- TaVFe<sub>2</sub>Sb<sub>2</sub> [#115]: r2SCAN maximum on-site magnetic moment 1.55 μB, magnetization 0.00 T
- C15 ScFe<sub>2</sub>: r2SCAN maximum on-site magnetic moment 2.46 μB, magnetization 0.89 T, absolute spin polarisation at the Fermi level 30 %, E(lowest non-FM order) − E(FM) 100 meV per magnetic atom; vs experimental value: ScFe2 (P63/mmc): net moment 0.773 μB/atom (at 4 K, from magnetisation isotherms, on a powder)
- Rb<sub>2</sub>Nb<sub>3</sub>Sn<sub>5</sub>I [#187]: r2SCAN maximum on-site magnetic moment 0.12 μB, magnetization 0.02 T, absolute spin polarisation at the Fermi level 1 %, E(lowest non-FM order) − E(FM) 4.2 meV per magnetic atom
- rosiaite-type MnSb<sub>2</sub>O<sub>6</sub>: r2SCAN+U maximum on-site magnetic moment 4.37 μB, magnetization 0.00 T, E(lowest non-FM order) − E(FM) -4 meV per magnetic atom; vs experimental value: saturation moment per atom 0.5444 μB (powder, in a saturating field, 2.4 K, pulsed-field magnetisation up to 25 T); MnSb2O6 (P321): ordered moment 4.6 μB (for Mn, at 2.6 K, by neutron diffraction, on a powder)
- Th<sub>2</sub>Be<sub>2</sub>I [#194]: r2SCAN (remark: the magnetic order is undecided) maximum on-site magnetic moment 0.13 μB, magnetization 0.09 T, absolute spin polarisation at the Fermi level 19 %
- SrCoO<sub>2</sub> [#65]: r2SCAN maximum on-site magnetic moment 2.28 μB, magnetization 0.00 T, E(lowest non-FM order) − E(FM) -10.2 meV per magnetic atom
- PaTe [#166]: r2SCAN maximum on-site magnetic moment 1.58 μB, magnetization 0.00 T, absolute spin polarisation at the Fermi level 0.0 %, E(lowest non-FM order) − E(FM) -87 meV per magnetic atom
- Li2FeIO6 [R-3]: r2SCANh maximum on-site magnetic moment 4.03 μB, magnetization 0.00 T, E(lowest non-FM order) − E(FM) -29 meV per magnetic atom